We ran DFT-HSE06 on Ni1 Rh2 Ti3 (P4/mmm) and found that its volume is 14.2 Å³/atom.
When Ir2 Pt1 Rh3 Ti2 (Fmmm) is calculated with DFT-r2SCAN, the volume is 14.2 Å³/atom.
When ordered W0.4Mo0.6 (Fmmm) is calculated with GAM, the volume is 15.8 Å³/atom.
When Re1 Ru2 (P6_3/mmc) is calculated with DFT-PBEsol, the volume is 13.7 Å³/atom.
When SnNb2O6 (C2/c) (-2.4% uniaxial strain along [100]) is calculated with DFT-PBEsol, the volume is 12.7 Å³/atom. In experiments on unstrained SnNb2O6 (C2/c), the volume is 12.87 Å³/atom (diffraction).
When CaPdAlSi2 (I-4m2) (+2.4% biaxial strain in the (100) plane) is calculated with optB88-vdW, the volume is 18.3 Å³/atom.
When Sc3ZnGa3Ge2 (P-62m) is calculated with MACE-MPA-0 (machine-learned potential), the volume is 18.0 Å³/atom.
When As1 Cu1 O4 Pb1 (P-1) (under biaxial strain of +1.5% in the (001) plane) is calculated with DFT-r2SCAN, the volume is 15.6 Å³/atom.